First-principles data

Compound & Space group & System & Method & Remark & Result & expt. \\
\hline
Pb2GaNbO6 & Fm-3m & - & MS2 & doubtful & electron effective mass m* 0.26 m_0 & - \\
Mg6SnSSe6 & R3m & - & r2SCAN & - & bulk modulus 65 GPa & - \\
zinc indium selenide (ZnIn2Se4) & R3m & under biaxial strain of +3% in the (0001) plane & vdW-DF2 & - & V/N 31.3 Å³/atom & unstrained ZnIn2Se4 (I-4): volume = 26.60 Å³/atom (diffraction) \\
ScBi3Sb2Te9 & P3m1 & +1% strain along the [11-20] axis, no transverse cell relaxation & rev-vdW-DF2 & - & theoretical E_g 0.29 eV & - \\